[PBEsol] MgP₄ (magnesium tetraphosphide) (space group P2₁/c, no. 14) (remark: without LO-TO splitting): ω_max(Γ) = 479 cm^-1
[PET-OMat-S (machine-learned potential)] W₂VSi₆ (space group C222, no. 21): G_VRH = 137.5 GPa, Young's modulus E in the Hill approximation = 336.2 GPa, Poisson's ratio (Voigt–Reuss–Hill average) = 0.222, longitudinal acoustic velocity (polycrystalline average) = 6.892 km/s, isotropic aggregate VS = 4.118 km/s, ΘD (elastic) = 571.9 K
[PET-OMat-S (machine-learned potential)] rock-salt zinc monoxide (space group Fm3̄m, no. 225), ε_[001] = -1%, uniaxial (remark: without LO-TO splitting): ω_max(Γ) = 245 cm^-1; vs measured: unstrained ZnO (P63mc): highest zone-centre phonon 551.7 cm⁻¹ (single crystal, 10 K, inelastic neutron scattering)
[DD-RSH-CAM] SrO₂ (strontium dioxide) (space group C2/c, no. 15), -2.25% isotropic strain within the (001) plane: theoretical Eg (direct) = 7.740 eV
[r2SCAN] MgAl4As4Se (space group R3m): hole effective mass mh* harmonically averaged over directions = 0.362 m0
[HSE06] Sn₂PtS₅Se (space group P3m1, no. 156): theoretical Eg (direct) = 2.081 eV
[r2SCAN] BaCaHgSb₂ (space group Cmc2₁, no. 36): lowest ω_opt(Γ) (< 0 if imaginary) = 33.61 cm^-1
[HSE12s] InSnSe₃ (space group P3̄1m, no. 162): theoretical Eg (direct) = 1.354 eV
[r2SCAN] CaNbNO₂ (space group P4mm, no. 99): ρ = 4.334 g/cm^3, ⟨dNN⟩ = 2.006 Å, unit-cell parameter a = 3.823 Å, cell length c = 4.693 Å, mean distance d_avg of the 12 nearest atoms from the Ca site = 2.892 Å
[r2SCAN] FrNa₂AsSe₄ (space group I4̄2m, no. 121): cell volume per atom = 33.1 Å3/atom
[HSE06] YGe₂NbO₈ (space group I4̄, no. 82), same cell size and shape as ScGe₂NbO₈: theoretical Eg = 4.66 eV
[HSE06] Cs₂SCl₆ (space group Fm3̄m, no. 225): theoretical Eg (direct) = 3.233 eV